Crystal; Space group; System; Theory; Remark; Result; lab value
Ga4S3Te3; #71; under an applied pressure of 4 GPa; r²SCAN; -; "longest S–X distance (X = first-shell neighbor) 2.792 Å; volume change -6.042 %"; -
Pb2BiTaO6; Pmm2; -; GGA-PBE; -; electron band mass 0.56 m_e; -
Sr3Hf2SnO9; P-3m1; -0.8% biaxial strain in the (0001) plane; GGA-PBEsol; -; cell volume per atom 13.5 Å^3/atom; -
WS2; -; ultrathin sheet, -0.5% uniaxial strain along the shortest lattice vector; HSE; -; calculated energy gap 2.33 eV; -
PbMgCa2Ge2; #115; P-4m2 atomic arrangement with 33% mixed pairs; GGA-PBEsol; -; "average DOS within approximately ±0.4 eV of the Fermi level 0.286 states/eV per atom; total energy with respect to the P-4m2 configuration with 100% unlike-atom pairs 72.91 meV/atom"; -
TaSb2VO10; #38; -; CHGNet 0.3.0 (machine-learned potential); -; lowest zone-centre optic mode frequency (negative when imaginary) -52.96 cm^-1; -
cubic perovskite TaKO3; -; -1.5% [110] uniaxial strain; GGA-PBEsol; -; cell volume per atom 12.6 Å^3/atom; unstrained TaKO3 (Pm-3m): volume = 12.69 Å³/atom (298 K, diffraction)
In2Te5; #87; -; SCAN; doubtful; electron band mass 0.33 m_e; -
Ti4ZrN5; #166; -; PET-OMat-S (machine-learned potential); -; bulk modulus B_0 263 GPa; -
SnGeS3Se; #1; +3% isotropic strain within the (001) plane; SevenNet-l3i5 (machine-learned potential); -; "strain energy 1.961 meV/atom; mean in-plane normal stress in the tension-positive convention 0.351 GPa"; -
GaIn3Se3S; #156; -4.5% biaxial strain in (0001), no Poisson relaxation; DFT-LDA; -; calculated energy gap 1.04 eV; -
SiGe; #44; +2% biaxial strain in (001), no Poisson relaxation; SevenNet-0 (machine-learned potential); -; "strain energy 8.609 meV/atom; mean in-plane normal stress in the tension-positive convention 3.005 GPa"; -